crystal & symmetry & system & method & remark & result & experiment \\
\hline
CaF2-type platinum dialuminide & - & - & r2SCAN meta-GGA & - & mean atomic volume 17.2 A^3/atom & volume 17.20 Å³/atom (diffraction) \\
Ga5AlP2Sb4 & P3m1 & - & r2SCAN meta-GGA & - & length of lattice vector a 4.189 angstrom; lattice parameter c 20.54 angstrom; ρ_calc 4.920 g/cc; average nearest-neighbour interatomic distance 2.516 angstrom & - \\
H3F2 & P1 & at 3 GPa & DD-r2SCANH & - & calculated band gap 14.82 eV & - \\
K2CdSnS4 & I-4 & at 1 GPa & HISS+SOC & - & calculated band gap 3.38 eV & K2CdSnS4 (monoclinic) at ambient pressure: band gap 2.2 eV \\
Ti2PdNiZn2In2 & P-4m2 & - & MACE-MPA-0 (machine-learned potential) & - & mean atomic volume 16.0 A^3/atom & - \\
Mg5ZnO6 & P-3m1 & - & r2SCAN meta-GGA & - & lattice thermal conductivity at 300 K, averaged over x, y and z 16.36 W/m-K; phonon thermal conductivity perpendicular to the c-axis at 300 K 19.69 W/m-K; c-axis lattice thermal conductivity at 300 K 9.692 W/m-K; mean phonon thermal conductivity κph at 300 K, excluding phonon-isotope scattering 17.34 W/m-K & - \\
Mg3Zn2O5 & Immm & - & DFT (PBEsol) & without LO-TO splitting & highest phonon wavenumber at q = 0 (without LO–TO splitting) 582 cm-1 & - \\
Sn2Ge2S2TeSe & Pm & - & DFT-LDA & - & formation energy from the elements -0.30 eV atom⁻¹ & - \\